Compound; Symmetry; System; Method; Remark; Result; experiment
Ge9Si; R3m; -; Tersoff (force field); -; lowest optical phonon frequency at Γ (imaginary shown as negative) 61.21 cm^-1; -
Zn5S3Te2; R3m; -; PET-MAD-S 1.6 (machine-learned potential); -; elastic tensor component C44 26.31 GPa; -
In2AlP2Sb; #119; -; GW (G0W0 from PBE); -; calculated minimum vertical band gap 0.772 eV; -
Mg3H4O5; #164; +0.8% uniaxial strain along [1-100]; MACE-MPA-0+D3(BJ) (machine-learned potential); -; mean atomic volume 8.3 Å^3/atom; -
Cd2Zn2Se2TeS; #156; -; r²SCANh; -; calculated band gap 0.85 eV; -
O3-LiCrO2; -; -; DFT-LDA; not the ground state; total magnetic moment per atom 0.75 Bohr magnetons per atom; -
YZnSn; Imma; on the lattice of YZnPb; GGA-PBE; -; electronic density of states near the Fermi level (within about 0.2 eV) 0.724 states/eV per atom; -
ordered Zr0.5Ti0.5Si; #31; -1.6% biaxial strain in the (001) plane; GGA-PBE; -; mean atomic volume 16.0 Å^3/atom; -
LaFeBi; #62; -; GGA-PBE; -; mean atomic volume 25.0 Å^3/atom; -
CrAl2F9; #164; -; PBE+U; -; formation energy from the elements -3.59 eV/atom; -
ordered In0.25Ga0.75P; #38; on the lattice of InGa3As4; PBEsol0; -; calculated minimum vertical band gap 1.491 eV; -
SnPtS2Se2; P3m1; -; r²SCAN+rVV10; doubtful: it includes the strain energy of another functional's geometry; formation energy from the elements -0.46 eV/atom; -
Nb2O5; #139; -; revPBE; -; calculated minimum vertical band gap 1.091 eV; Nb2O5 (orthorhombic, Pbam): band gap 3.5 eV
HfTi2V2N5; R3m; -; GGA-PBE; -; mean atomic volume 9.7 Å^3/atom; -
WMoZn12; R-3m; -3% biaxial strain in the (0001) plane; PW91; -; total magnetic moment per atom 0.03 Bohr magnetons per atom; -
Sr2TlAsI2; #187; +0.75% biaxial strain in the (0001) plane; PET-MAD-S 1.6 (machine-learned potential); -; "E_strain 0.610 meV per atom; avg. in-plane stress (+ = tension) 0.338 GPa"; -
rock-salt PbS; -; -; revPBE; -; "polycrystalline longitudinal sound velocity 3.495 km/s; v_t (polycrystal) 2.008 km/s; elastic-constant Debye temperature T_D 219.4 K"; longitudinal speed of sound 3450 m/s (300 K, ultrasonic pulse-echo), transverse speed of sound 1910 m/s (NaCl type), Debye temperature 228 K
AlB7N8; #38; -; PBE0@PBE; -; calculated band gap 4.52 eV; -
GeSnBr2I2; #160; -1.2% uniaxial strain along [1-100]; rev-vdW-DF2; -; mean atomic volume 34.6 Å^3/atom; -
Sr4ZrO6; #167; -; rigid-ion Morse (force field); -; "elastic tensor component C44 42.37 GPa; ν_VRH 0.304; polycrystalline longitudinal sound velocity 4.855 km/s; v_t (polycrystal) 2.576 km/s; elastic-constant Debye temperature T_D 338.4 K"; -
Cu3Sn; P63/mmc; -; MACE-MPA-0 (machine-learned potential); -; formation energy from the elements 0.01 eV/atom; Cu3Sn (phase not stated): formation enthalpy -0.0781 eV/atom
Hf2Mo2CN; #65; +2% biaxial strain in the (010) plane; GGA-PBEsol; -; "largest Mo–ligand distance in the first coordination shell 2.135 Å; lattice strain Δd/d_0 of the (010) planes -1.683 %"; -
Al3P2As; #8; -; r²SCAN+rVV10; doubtful: it includes the strain energy of another functional's geometry; formation energy from the elements -0.69 eV/atom; -
ordered Ba0.5Sr0.5O; #166; -3% biaxial strain in the (0001) plane; HSEsol; -; calculated minimum vertical band gap 3.842 eV; -
Al4P2AsSb; #25; -; SevenNet-l3i5 (machine-learned potential); without LO-TO splitting; highest Γ-point phonon frequency 395 cm^-1; -
ε-Ag3Sn; Pmmn; +1.5% biaxial strain in the (001) plane, other dimensions held; GGA-PBE; -; "average nearest-neighbor distance ⟨d_NN⟩ 2.992 Å; shortest center-to-vertex distance in the Sn coordination polyhedron 3.010 Å; largest Sn–ligand distance in the first coordination shell 3.090 Å"; -
ordered Sc0.6In0.4N; #12; -; DFT-LDA; -; formation energy from the elements -1.41 eV/atom; -
CsBe2BO3F2; #155; -; HSE06 hybrid DFT; -; calculated band gap 7.66 eV; optical gap 8.23 eV (UV absorption edge)
ordered Zr0.75Ti0.25N; #123; +0.75% biaxial strain in the (001) plane; PET-MAD-S 1.6 (machine-learned potential); without LO-TO splitting; highest Γ-point phonon frequency 593 cm^-1; -
VS2; -; ultrathin sheet; GGA-PBE; -; "unit-cell parameter a 3.181 Å; average nearest-neighbor distance ⟨d_NN⟩ 2.366 Å; thickness excluding van der Waals radii 2.982 Å"; -
ZrS2; P21/c; +2.4% biaxial strain in the (001) plane, other dimensions held; GFN1-xTB (tight binding); -; "hole conductivity effective mass (directional harmonic mean) 0.858 m_e; E_strain 12.82 meV per atom; avg. in-plane stress (+ = tension) 3.874 GPa"; -
CSi2; #74; -; PET-MAD-S 1.6 (machine-learned potential); -; "VRH shear modulus G 81.27 GPa; aggregate Young's modulus Y (VRH) 206.0 GPa"; -